r²SCAN gives Ga2RuTi2 (P4/mbm, no. 127) a volume of 15 Å³/atom. r²SCAN gives Mg2Pd5P (Pbam) a volume of 15 Å³/atom. r2SCAN+rVV10 gives PaOBr (R-3m, no. 166) a volume of 22 Å³/atom. r²SCAN predicts that PtLa2CaO6 (P21/c, no. 14) has a volume of 14 Å³/atom. r2SCAN+U gives Np2CdRb3O9 (P3m1, no. 156) a volume of 16 Å³/atom. r2SCAN+rVV10 gives C16H16O2S (P-1, no. 2) a volume of 9 Å³/atom. r²SCAN gives Ru5Nb (Cmmm, no. 65) a volume of 14 Å³/atom. r2SCAN+U predicts that CuAg3F6 (P-1, no. 2) has a volume of 13 Å³/atom. r2SCAN+rVV10 gives La6Ge2PTe3 (C2/m, no. 12) a volume of 32 Å³/atom. r2SCAN+rVV10 predicts that SnIn2Se3 (P21/m, no. 11) has a volume of 29 Å³/atom. r²SCAN predicts that Mn2As (Pnma) has a volume of 15 Å³/atom. Experiment gives Mn2As (P4/nmm) a volume of 14.86 Å³/atom (diffraction). r²SCAN gives AgCa12Sr3 (P4/mmm, no. 123) a volume of 43 Å³/atom. r²SCAN predicts that ZnAgPO4 (I-4, no. 82) has a volume of 14 Å³/atom. As measured, ZnAgPO4 (P21/c) has a volume of 14.08 Å³/atom (296 K, diffraction). r²SCAN predicts that Rh4RuCr (C2/m, no. 12) has a volume of 14 Å³/atom. r²SCAN predicts that Ga5Co6Nb (Cmmm, no. 65) has a volume of 12 Å³/atom. r²SCAN predicts that Mo3Ta5 (P4/mmm, no. 123) has a volume of 17 Å³/atom.